Simulation summary

Experiment gives BiSI (Pnma) a band gap of 1.59 eV. BiSI (P3m1, #156) was studied in r2SCAN+D4, where its calculated band gap equals 2.18 eV.
Sr6Si2NH (P4/m) was studied in DFT-HSE06, where its calculated least direct gap equals 0.82 eV.
Within DFT-HSE06, K2NiF4-type Ca2GeO4 (I4/mmm) is found to have a calculated band gap of 5.12 eV.
Within r2SCAN+rVV10, SnIBr (Imma, #74) is found to have a hole mass in the heaviest direction of 2.94 mₑ, a holes' distance to the next band at their edge of 0.34 eV, an electrons' least distance to the next band, among the states near their edge of 0.00 eV and a holes' least distance to the next band, among the states near their edge of 0.03 eV.
Within G0W0@r2SCAN (with r2SCAN's spin-orbit coupling added), Ba₂Y₃Si₂O₈F₅ (Pba2, #32) is found to have a calculated least direct gap by G0W0 with spin-orbit coupling of 7.88 eV and a calculated excess of the least direct gap over the band gap by G0W0 with spin-orbit coupling of 0.00 eV.
Mg₂Pt (I4/mcm, #140) was studied in DFT-r2SCAN, where its density equals 7.17 g/cm³, its energy above competing phases equals -33 meV/atom and its states at Fermi level equals 0.23 per eV per atom.
Within r2SCAN+rVV10, Rb₂AgVSe₄ (Fddd, #70) is found to have a net moment of 0.00 μB/atom.
matlockite-type SrBrF (P4/nmm) was studied in DFT-HSE06, where its calculated least direct gap equals 6.47 eV.
Within DFT-r2SCAN, Ag₂MoO₃(TeO₃) (R3, #146) is found to have an energy of formation of -1.17 eV/atom.
Within r2SCAN+rVV10, Ba₃MnN₃ (P6₃/m, #176) is found to have a spin polarisation of the current, negative for the minority spin of 0.0 %, a root-mean-square Fermi velocity of 2.65 10⁵ m/s, a lowest plasma frequency of any direction of 0.35 eV, a resistivity times mean free path of 52.0 10⁻¹⁶ Ω m², a resistivity times mean free path, along the best axis of 18.1 10⁻¹⁶ Ω m² and a resistivity times mean free path, along the worst axis of 847.9 10⁻¹⁶ Ω m².
Li₆Al₂Sn (P-3m1, #164) was studied in DFT-r2SCAN, where its width of the hyperbolic range of photon energy equals 0.30 eV, its chroma C* equals 10, its lightness L* equals 72, its redness a* equals 4, its yellowness b* equals -9 and its least plasma energy over polarisations equals 2.35 eV.
Within r2SCAN+rVV10, Sb(SO₄)F (P-1, #2) is found to have a quadrupole coupling of ¹²¹Sb of 16.25 mm/s.
RaSCl₆ (R-3m, #166) was studied in time-dependent LDA, where its main peak of electron energy loss by TDDFT equals 23.3 eV.
KLi₂Br₃ (Cmc2₁, #36) was studied in DFT-r2SCAN, where its density equals 2.65 g/cm³, its energy above competing phases equals 26 meV/atom and its cohesive energy equals 3.13 eV/atom.
Within DFT-r2SCAN, MgTh₂N₂S₂ (R-3m, #166) is found to have a density of 7.18 g/cm³, an energy above competing phases of 21 meV/atom and a cohesive energy of 6.23 eV/atom.
In experiments on BiO(IO3) (Pca21), the volume is 14.96 Å³/atom (296 K, diffraction). BiO(IO3) (P21/c) was studied in r2SCAN+D4, where its volume equals 14.9 Å³/atom.